Simulation summary

| compound | space group | case | functional | remark | result | experiment |
|---|---|---|---|---|---|---|
| AlIn$_2$Sc$_3$N$_6$ | Amm2 | substitutional lead on the indium site (site 2 of 2), 25% Pb | PBE0 | - | calculated largest gap near E$_F$ 1.570 eV; calculated ε(lowest unoccupied) − ε(highest occupied) 0.000 eV | - |
| Cd$_2$Mg$_2$Se$_3$Te | C2 | - | ωB97X | - | calculated largest gap near E$_F$ 6.569 eV; calculated ε(lowest unoccupied) − ε(highest occupied) 6.569 eV | - |
| SnGe$_3$SeTe$_3$ | R3m | - | DFT-r2SCAN | - | calculated largest gap near E$_F$ 0.441 eV; calculated ε(lowest unoccupied) − ε(highest occupied) 0.441 eV | - |
| SnCd$_2$Si$_2$O$_8$ | C2/m | neutral tin self-interstitial, 26-atom cell | DFT-PBEsol | - | calculated largest gap near E$_F$ 1.744 eV; calculated ε(lowest unoccupied) − ε(highest occupied) 1.744 eV | - |
| Zn$_5$MgS$_4$Se$_2$ | Cm | - | mBJ | - | calculated largest gap near E$_F$ 3.393 eV; calculated ε(lowest unoccupied) − ε(highest occupied) 3.393 eV | - |
| Tl$_2$GeSe$_3$ | P-1 | - | optPBE-vdW | - | calculated largest gap near E$_F$ 1.142 eV; calculated ε(lowest unoccupied) − ε(highest occupied) 1.142 eV | band gap 1.7 eV (triclinic) |
| Al$_4$SrO$_7$ | C2/c | substitutional rubidium on the strontium site, 1 in 4 | DFT (LDA) | - | calculated largest gap near E$_F$ 3.760 eV; calculated ε(lowest unoccupied) − ε(highest occupied) 0.244 eV | Al4SrO7 (C2/c): optical gap 5.11 eV (powder, doped with 15% Dy3+, combustion synthesis, UV absorption) |
| HgZn5Te6 | R3 | neutral Zn-on-Te antisite (site 2 of 4), 24-atom cell | DFT-r2SCAN | doubtful: the moment doesn't fit the electron count, so bands are partly filled on this k-mesh | calculated largest gap near E$_F$ 0.499 eV; calculated ε(lowest unoccupied) − ε(highest occupied) 0.000 eV | - |
| HgZn3S4 | Pmn21 | Te substituting for S (site 2 of 3), 1 in 16 | r2SCAN+D3(BJ)-ATM | - | calculated largest gap near E$_F$ 1.620 eV; calculated ε(lowest unoccupied) − ε(highest occupied) 1.620 eV | - |
| MoZnO$_4$ | P2/c | - | BEEF-vdW | - | calculated largest gap near E$_F$ 2.394 eV; calculated ε(lowest unoccupied) − ε(highest occupied) 2.394 eV | band gap 3.22 eV (wolframite) |
| PdLa$_2$BaO$_5$ | P4/mbm | - | DFT-HSE06 | - | calculated largest gap near E$_F$ 4.364 eV; calculated ε(lowest unoccupied) − ε(highest occupied) 4.364 eV | - |
| Mo$_2$S$_3$Te | P-3m1 | - | HSE06+D3(BJ) | - | calculated largest gap near E$_F$ 0.737 eV; calculated ε(lowest unoccupied) − ε(highest occupied) 0.737 eV | - |
| AlRb$_3$F$_6$ | I4/m | neutral copper interstitial, 30-atom cell | PBE0 | doubtful: the run may have ended in a false, metastable or unconverged electronic or spin state | calculated largest gap near E$_F$ 2.637 eV; calculated ε(lowest unoccupied) − ε(highest occupied) 0.000 eV; total spin magnetic moment of the cell 0.500 μB; largest atomic spin magnetic moment 0.140 μB | - |
| trirutile VTa$_2$O$_6$ | - | substitutional manganese on the vanadium site, 1 in 4 | SCAN0 | not the ground state | calculated largest gap near E$_F$ 2.381 eV; calculated ε(lowest unoccupied) − ε(highest occupied) 2.381 eV; total spin magnetic moment of the cell 14 μB; largest atomic spin magnetic moment 4.585 μB | - |
| scheelite-type VYO$_4$ | - | substitutional lanthanum on the yttrium site, 1 in 4 | DFT-PBEsol | - | calculated largest gap near E$_F$ 2.777 eV; calculated ε(lowest unoccupied) − ε(highest occupied) 2.777 eV | undoped VYO4 (I41/amd): optical gap 4.0 eV (absorption edge, approximate) |
| HgZn3Se4 | Pmn21 | - | r2SCAN+D3(BJ) | - | calculated largest gap near E$_F$ 1.118 eV; calculated ε(lowest unoccupied) − ε(highest occupied) 1.118 eV | - |
| Zn$_6$Mg$_2$S$_5$Se$_3$ | P3m1 | substitutional gallium on the zinc site (site 3 of 6), 1 in 18 | DFT-HSE06 | - | calculated largest gap near E$_F$ 1.798 eV; calculated ε(lowest unoccupied) − ε(highest occupied) 0.000 eV | - |
| GaScSr$_2$O$_5$ | Cm | - | DFT-HSE06 | - | calculated largest gap near E$_F$ 4.454 eV; calculated ε(lowest unoccupied) − ε(highest occupied) 4.454 eV | - |
| bridgmanite (MgSiO3) | Pnma | Pb substituting for Mg, 1 in 8 | GW (G0W0 from r2SCAN) | - | calculated largest gap near E$_F$ 6.541 eV; calculated ε(lowest unoccupied) − ε(highest occupied) 6.541 eV | undoped MgSiO3 (enstatite, Pbca): band gap 8.8 eV (300 K, normal-incidence specular reflectance) |
| ZrI2Cl | Amm2 | - | DFT (LDA) | - | calculated largest gap near E$_F$ 0.595 eV; calculated ε(lowest unoccupied) − ε(highest occupied) 0.000 eV | - |
| wurtz-stannite GaCd$_2$AgS$_4$ | - | - | BLYP+D3(BJ) | - | calculated largest gap near E$_F$ 1.290 eV; calculated ε(lowest unoccupied) − ε(highest occupied) 1.290 eV | optical gap 2.15 eV (orthorhombic, 300 K) |
| SnHf$_2$S$_5$Se | - | substitutional vanadium on the hafnium site (next to 6 S) in a sheet, 1 in 6 | DFT-HSE06 | - | calculated largest gap near E$_F$ 1.049 eV; calculated ε(lowest unoccupied) − ε(highest occupied) 1.049 eV; total spin magnetic moment of the cell 1 μB; largest atomic spin magnetic moment 1.049 μB | - |
| ZrLi$_2$K$_2$Te$_4$ | C222 | substitutional niobium on the zirconium site, 1 in 4 | DFT-HSE06 | doubtful | calculated largest gap near E$_F$ 1.290 eV | - |
| WMn$_3$O$_6$ | R-3 | - | DFT-r2SCAN | not the ground state | calculated largest gap near E$_F$ 1.157 eV; calculated ε(lowest unoccupied) − ε(highest occupied) 1.157 eV | - |
| Al$_3$GaB$_2$P$_6$ | C2 | neutral antisite aluminum on the phosphorus sublattice (next to 2 Al and 2 B), 36-atom cell | DD-RSH-CAM | - | calculated largest gap near E$_F$ 1.165 eV; calculated ε(lowest unoccupied) − ε(highest occupied) 1.165 eV | - |
| P$_2$S$_5$ | C2/c | substitutional chlorine on the sulfur site (site 2 of 3), 1 in 40 | HSE06+D3 | - | calculated largest gap near E$_F$ 1.459 eV; calculated ε(lowest unoccupied) − ε(highest occupied) 1.459 eV; total spin magnetic moment of the cell 1 μB; largest atomic spin magnetic moment 0.227 μB | - |
| AgC$_4$N$_3$ | Ima2 | substitutional gold on the silver site, 1 in 6 | HSE06+D3(BJ) | - | calculated largest gap near E$_F$ 4.123 eV; calculated ε(lowest unoccupied) − ε(highest occupied) 4.123 eV | - |
| Al$_2$GaSc$_2$N$_5$ | R-3m | neutral antisite aluminum on the gallium sublattice, 40-atom cell | r2SCAN+D3(BJ) | - | calculated largest gap near E$_F$ 1.535 eV; calculated ε(lowest unoccupied) − ε(highest occupied) 1.535 eV | - |
| Al$_4$InP$_3$Sb$_2$ | Cm | substitutional tin on the antimony site (site 2 of 2), 1 in 6 | MVS | - | calculated largest gap near E$_F$ 0.831 eV; calculated ε(lowest unoccupied) − ε(highest occupied) 0.000 eV | - |
| sphalerite ZnTe | - | substitutional iridium on the zinc site, 1 in 16 | DFT-PBEsol | doubtful: the cell isn't fully relaxed | calculated largest gap near E$_F$ 0.289 eV; calculated ε(lowest unoccupied) − ε(highest occupied) 0.000 eV | undoped ZnTe (F-43m): band gap 2.26 eV |
| Sr2Hf3S8 | C2/m | Se substituting for S (site 2 of 3), 1 in 16 | rev-vdW-DF2 | - | calculated largest gap near E$_F$ 1.594 eV; calculated ε(lowest unoccupied) − ε(highest occupied) 1.594 eV | - |
| Al$_4$InP$_2$As$_3$ | Imm2 | substitutional tin on the aluminum site (site 1 of 4), 1 in 12 | DFT-HSE06 | - | calculated largest gap near E$_F$ 1.620 eV; calculated ε(lowest unoccupied) − ε(highest occupied) 0.000 eV | - |